{"compound": "Cs2KVBr6", "space_group": "Fm-3m, no. 225", "method": "PBEsol", "enthalpy of formation [eV/atom]": -1.56}
{"compound": "Ga2Al2BAs5", "space_group": "R3m, no. 160", "method": "SevenNet-0 (machine-learned potential)", "compression modulus [GPa]": 66}
{"compound": "zinc silicon phosphide (ZnSiP2)", "space_group": "Pna2_1, no. 33", "measured": "ZnSiP2 (I-42d): smallest direct gap 2.96 eV (298 K)", "method": "HSE06", "theoretical direct gap Eg,dir [eV]": 2.273, "median optical transition energy [eV]": 5.523}
{"compound": "CsSbTe2", "space_group": "R3m", "system": "+3.6% shear strain between [0001] and [11-20]", "method": "TASK", "conduction-band effective mass [m₀]": 0.20}
{"compound": "PdAuSn", "space_group": "F-43m, no. 216", "method": "SevenNet-0 (machine-learned potential)", "remark": "without LO-TO splitting", "ω_max(Γ) [cm⁻¹]": 140}
{"compound": "Li2PbCrO4", "space_group": "I-42m", "method": "PBEsol", "remark": "doubtful: the cell is unstable against strain in DFT", "GH [GPa]": 23.41, "Young's modulus E in the Hill approximation [GPa]": 64.50, "elastic constant C11 [GPa]": 157.8, "elastic constant C12 [GPa]": 66.70, "elastic constant C13 [GPa]": 66.25, "elastic constant C33 [GPa]": 99.33}
{"compound": "Nb2Re2STe7", "space_group": "P3m1, no. 156", "method": "r2SCAN+rVV10", "density of states within about 0.4 eV of the Fermi energy [states/eV per atom]": 0.477, "largest atomic spin magnetic moment [μB]": 0.796}
{"compound": "CrPd5Cu2", "space_group": "I4/mmm, no. 139", "method": "LDA", "remark": "not the ground state", "density of states within about 0.2 eV of the Fermi energy [states/eV per atom]": 1.104, "spin polarization P close to the Fermi level [%]": 45.41, "largest atomic spin magnetic moment [μB]": 2.785}
{"compound": "Sr2CaB2Se6", "space_group": "C2/m, no. 12", "method": "PET-OMat-S (machine-learned potential)", "lowest optical-branch frequency at the BZ center (negative for an imaginary mode) [cm⁻¹]": -51.51}
{"compound": "ordered Fe2Si1.5Ge1.5", "space_group": "C222, no. 21", "system": "under uniaxial strain of -1.5% in the [001] direction", "method": "PBEsol", "strain-induced change in total energy [meV/atom]": 2.226, "uniaxial stress (tension positive) [GPa]": -3.746}
{"compound": "Sn2ZnBi2", "space_group": "I4/mmm, no. 139", "method": "PET-OMat-S (machine-learned potential)", "volume [Å^3/atom]": 29.9}
{"compound": "CsCrAs2S7", "space_group": "C2, no. 5", "system": "keeping the CsCrP2S7 lattice", "method": "PBEsol", "net spin moment [μ_B/atom]": 0.27}
{"compound": "CsAcS2", "space_group": "P63/mmc", "method": "HSE06", "crystallographic density Dx [g cm⁻³]": 5.037, "avg. NN distance rNN [Å]": 3.155, "unit-cell edge length a [Å]": 4.464, "cell parameter along the c axis [Å]": 16.20, "avg. NN distance at the S site (3 neighbors) [Å]": 3.012}
{"compound": "ScTaZn4", "space_group": "P6_3mc, no. 186", "method": "r2SCAN", "density of states within about 0.4 eV of the Fermi energy [states/eV per atom]": 0.927, "GH [GPa]": 68.76, "Young's modulus E in the Hill approximation [GPa]": 173.8, "elastic constant C11 [GPa]": 216.6, "elastic constant C12 [GPa]": 81.67, "elastic constant C13 [GPa]": 72.96}
{"compound": "Co5Pd4Ni", "space_group": "P3m1, no. 156", "method": "PBEsol", "remark": "doubtful", "enthalpy of formation [eV/atom]": 0.09}
{"compound": "LiHfCoGe", "space_group": "F-43m, no. 216", "system": "keeping the LiHfIrGe lattice", "method": "PBEsol", "compression modulus [GPa]": 83}
{"compound": "Mg2MoInO6", "space_group": "R3, no. 146", "method": "HSE06", "enthalpy of formation [eV/atom]": -2.18}
{"compound": "Rb2SnCl4I2", "space_group": "I4/mmm, no. 139", "method": "PBEsol", "hole effective mass (harmonic mean over directions) [m₀]": 1.049, "median optical transition energy [eV]": 7.225}
{"compound": "TaNb2WC4", "space_group": "R3m", "method": "r2SCAN", "crystallographic density Dx [g cm⁻³]": 11.31, "avg. NN distance rNN [Å]": 2.208, "unit-cell edge length a [Å]": 3.145, "cell parameter along the c axis [Å]": 30.77, "avg. NN distance at the Ta site (6 neighbors) [Å]": 2.219}
{"compound": "tungsten trioxide (WO3)", "space_group": "P-42_1m, no. 113", "system": "under uniaxial strain of -1.6% in the [001] direction", "measured": "unstrained WO3 (P21/c): volume 13.22 Å³/atom (diffraction)", "method": "PBEsol", "volume [Å^3/atom]": 13.9}
{"compound": "Ca4SbBr5", "space_group": "C2/m, no. 12", "method": "PBEsol", "volume [Å^3/atom]": 32.4}
{"compound": "In5AlP5Sb", "space_group": "P3m1, no. 156", "system": "+2% [1-100] uniaxial strain, lateral dimensions fixed", "method": "r2SCAN", "strain-induced change in total energy [meV/atom]": 3.335, "uniaxial stress (tension positive) [GPa]": 2.121}
{"compound": "MoAu7", "space_group": "P-6m2, no. 187", "method": "PET-OMat-S (machine-learned potential)", "GH [GPa]": 28.36, "Young's modulus E in the Hill approximation [GPa]": 79.51, "elastic constant C11 [GPa]": 166.5, "elastic constant C12 [GPa]": 131.0, "elastic constant C13 [GPa]": 108.3, "elastic constant C33 [GPa]": 188.0}
{"compound": "SmRhP", "space_group": "I4_1md, no. 109", "method": "PET-OMat-S (machine-learned potential)", "remark": "without LO-TO splitting", "ω_max(Γ) [cm⁻¹]": 348}